Formula  Space group  System  Functional  Theoretical smallest direct gap [eV]  experiment
beta-NaFeO2-type ZnGeN2  -  -  HSE06@PBE  3.169  band gap 3.3 eV (orthorhombic, direct)
S1 Se1 W1  -  2D form  WC  1.879  -
O4 S1 Sn1  Pnma  at 3 GPa  HSE06@PBE  5.116  -
Cs1 O1  Immm  -  vdW-DF-C09  2.063  -
GaAlO3  R-3  +2.4% uniaxial strain along [0001]  GW (G0W0@PBE)  5.817  GaAlO3 (alloy, R-3c): band gap 6.45 eV (film, XPS energy-loss onset)
O3 Sr1 Ti1  Amm2  [100] axis strained by +1.6%, remaining dimensions unchanged  DFT (LDA)  2.212  unstrained O3 Sr1 Ti1 (cubic perovskite, Pm-3m): smallest direct gap 3.77 eV (single crystal, 300 K, spectroscopic ellipsometry)
Mg2AsI  R3m  +3% biaxial strain in the (0001) plane  GW (G0W0@PBE)  1.561  -
Mg1 O6 Pt1 Sr3  R-3c  -0.8% [1-100] uniaxial strain  DFT-PBE  2.598  -
B2 RbBr  -  [110] axis strained by +2.25%, remaining dimensions unchanged  r2SCANh  5.645  unstrained RbBr (Fm-3m): band gap 7.7 eV (single crystal)
Mg7 Pb1 Se6 Te2  Amm2  -  DFT (LDA)  2.062  -
In1 N2 Sc1  C2/m  (001) biaxial strain, ε_∥ = +1%, ε_⊥ = 0  DFT-PBE  1.448  -
Ge1 N8 Si4 Zr1  Pm  -  HSE06@PBE  3.994  -
Ga1 N4 Sc3  P-43m  -  PW91  1.940  -
zhangpeishanite (BaFCl)  -  at the lattice parameters of BaFBr  HSE06@PBE  6.909  -
wurtzite InP  P63mc  -  GW (G0W0@PBE)  1.139  InP (P63mc): band gap 1.42 eV (nanostructure, 300 K, photoluminescence)
Al1 Ga1 In1 P3  P3m1  -  HSEsol  1.950  -
Al3 Ga1 P2 Sb2  P-4m2  +2% (001) biaxial strain  PBE0  2.123  -
S1 Zn1  P63mc  initial space group P63mc, form 1  DFT (r2SCAN)  2.722  S1 Zn1 (sphalerite, F-43m): band gap 3.6 eV (at Γ)
HfSnO4  P-4m2  -  DFT-PBE  2.030  -
Br6 Cs1 Ge2 K1  Pm  at the lattice parameters of CsRbGe2Br6  PBE0@PBE  4.861  -
Ba3 O9 Sn2 Zr1  P4/mmm  -  DFT-PBEsol  1.868  -
Br6 K2 Sc1 Tl1  Fm-3m  -  DFT (r2SCAN)  3.106  -
Mg1 O6 Sn5  P4mm  +1.5% (001) biaxial strain  PBE0@PBE  2.725  -
gamma-Sn3N4  -  -  HSE06@PBE  1.562  band gap 1.55 eV (γ, spinel)